Q: What does derived from G0W0@r2SCAN give for RbLaO2 (space group R-3m)?
A: The calculated G0W0 band gap is 5.44 eV.

Q: What does derived from G0W0@r2SCAN give for rhombohedral GeSe (space group R3m)?
A: The calculated G0W0 band gap is 0.64 eV.
Experiment gives GeSe (Pnma) a band gap of 1.13 eV (single crystal, room-temperature absorption).

Q: What does derived from G0W0@r2SCAN give for HfGeAs2Te6 (space group Cm) (gap: G0W0, wavelength: 1064, thickness: 500)?
A: The calculated G0W0 band gap is 0.56 eV.

Task: estimate the derived from G0W0@r2SCAN result for NaTaTe2 (space group P6_3/mmc).
Answer: calculated G0W0 band gap 0.79 eV

Task: estimate the derived from G0W0@r2SCAN result for hexagonal La2O2S.
Answer: calculated G0W0 band gap 4.70 eV

Q: What does derived from G0W0@r2SCAN give for monoclinic GeP (space group C2/m)?
A: The calculated G0W0 band gap is 1.21 eV.
Measurements on it find a band gap of 0.9 eV.

Q: What does derived from G0W0@r2SCAN give for NaNbTe2 (space group P63/mmc)?
A: The calculated G0W0 band gap is 0.81 eV.